{"formula": "Cs2TiF6", "sg": "#225", "xc": "r2SCAN+U", "volume [Å^3/atom]": 20.5, "experimental value": "Cs2TiF6 (P-3m1): volume 18.59 Å³/atom (295 K, diffraction)"}
{"formula": "tetragonal LaVO4", "xc": "DFT (r2SCAN)", "calculated density [g/cm^3]": 4.62, "E_coh [eV per atom]": 6.61}